When Na6S5O (P3) (-1% uniaxial strain along [1-100]) is calculated with DFT-PBEsol, the calculated lowest direct bandgap is 1.157 eV.
When In4TeSeS2 (R3m) (+1.12% shear strain between [1-100] and [0001]) is calculated with SevenNet-0+D3(BJ) (machine-learned potential), the energy difference ΔE with respect to the unstrained lattice is -0.229 meV atom⁻¹ and the shearing stress is -0.031 GPa.
When tiemannite (mercuric selenide) (-2.4% biaxial strain in the (111) plane) is calculated with MACE-MPA-0 (machine-learned potential), the energy difference ΔE with respect to the unstrained lattice is 8.265 meV atom⁻¹ and the avg. in-plane stress (+ = tension) is -1.786 GPa.
When Cu6Ir3Pt (P-6m2) is calculated with PBE+D3(BJ)-ATM, the near-Fermi-level density of states (DOS, window half-width ≈ 0.2 eV) is 0.957 states/eV per atom.
We ran DFT-PBE on NbPtSe2Te2 (P2/m) and found that its near-Fermi-level density of states (DOS, window half-width ≈ 0.2 eV) is 0.618 states/eV per atom.
We ran DFT (r2SCAN) on CaF2-type cobalt disilicide (+3% biaxial strain in the (001) plane) and found that its near-Fermi-level density of states (DOS, window half-width ≈ 0.2 eV) is 0.338 states/eV per atom and its mean magnitude of the group velocity on the Fermi surface is 7.531 10⁵ m/s.
When FePtMn2 (F-43m) is calculated with DFT-PBEsol, the volume is 12.6 Å³ per atom.
We ran DFT-PBEsol on theta-CuGa2 (P4/mmm) (-0.75% biaxial strain in the (001) plane) and found that its lattice strain Δd/d_0 of the (001) planes is 0.471 %.
When Ba2ZrTiO6 (P4/mmm) (-1.5% biaxial strain in the (001) plane) is calculated with DFT-PBEsol (remark: doubtful), the hole conductivity effective mass (directional harmonic mean) is 1.135 mₑ.
When GeSi4C (P3m1) (+2% biaxial strain in the (0001) plane) is calculated with GFN1-xTB (tight binding), the near-Fermi-level density of states (DOS, window half-width ≈ 0.2 eV) is 0.029 states/eV per atom, the energy difference ΔE with respect to the unstrained lattice is 7.519 meV atom⁻¹ and the avg. in-plane stress (+ = tension) is 3.455 GPa.
When MgZn3O4 (Amm2) (-3% uniaxial strain along [010], other dimensions held) is calculated with WC, the calculated lowest direct bandgap is 1.235 eV. In the lab, Mg0.25Zn0.75O (alloy, wurtzite, P63mc) shows a band gap of 3.8 eV (film, 300 K, optical absorption).
We ran DFT-PBEsol on Ni2SiGe (Pmc21) (-1.5% uniaxial strain along [010]) and found that its near-Fermi-level density of states (DOS, window half-width ≈ 0.2 eV) is 0.289 states/eV per atom.
We ran MACE-MPA-0 (machine-learned potential) on Ba2ZrSnO6 (P4/mmm) (-2.4% biaxial strain in the (001) plane) and found that its energy difference ΔE with respect to the unstrained lattice is 17.02 meV atom⁻¹ and its avg. in-plane stress (+ = tension) is -7.955 GPa.
When HfWVC3 (P3m1) is calculated with DFT-PBE, the volume is 10.6 Å³ per atom.
When elemental mercury (R-3m) is calculated with r2SCAN+D3(BJ), the near-Fermi-level density of states (DOS, window half-width ≈ 0.2 eV) is 0.272 states/eV per atom and the mean magnitude of the group velocity on the Fermi surface is 12.78 10⁵ m/s.
When a nanosheet of rubidium fluoride is calculated with DFT-PBEsol, the effective mass of electrons is 0.80 mₑ.